GdB12 [Fm-3m], +1% uniaxial strain along [110] by DFT (PBEsol) → volume 8.1 Å³/atom
ordered W₀.₅Mo₀.₅S₁.₂₅Se₀.₇₅ [P3m1, No. 156], +3.6% isotropic strain within the (0001) plane by r2SCAN+D3(BJ) → volume 19.9 Å³/atom
ordered Ga₀.₄Al₀.₆Sb₀.₈As₀.₂ [R3m, No. 160] by MACE-MPA-0 (machine-learned potential) → volume 28.7 Å³/atom
ordered Na₀.₅Li₀.₅GeTaO₅ [C2, No. 5], at a pressure of 8 GPa by DFT (LDA) → volume 11.1 Å³/atom
alpha-Si3N4 [P31c], +1% biaxial strain in the (0001) plane by DFT (PBEsol) → volume 10.7 Å³/atom [experimental value: unstrained Si3N4 (P31c): volume = 10.49 Å³/atom (diffraction)]
Nb4MoN5 [R-3m] by DFT (r2SCAN) → volume 10.6 Å³/atom
YAgS₂O₈ [Amm2, No. 38], at a pressure of 10 GPa by DFT (LDA) → volume 10.9 Å³/atom
Ba2OI2 [Cmmm], -1% uniaxial strain along [010] by WC → volume 33.5 Å³/atom
Mo2SSeTe2 [P3m1] by r2SCAN+rVV10 → volume 22.3 Å³/atom
Zr2CSn MAX phase [P63/mmc], +0.75% biaxial strain in the (0001) plane by DFT (PBEsol) → volume 17.8 Å³/atom
Co₆PdNi [Pm, No. 6], -3% isotropic strain within the (001) plane by EAM (force field) → volume 11.3 Å³/atom
simple cubic Bi [Pm-3m], at 2 GPa by PBE+SOC → volume 34.5 Å³/atom [experimental value: Bi (R-3m) at ambient pressure: volume = 35.38 Å³/atom (diffraction)]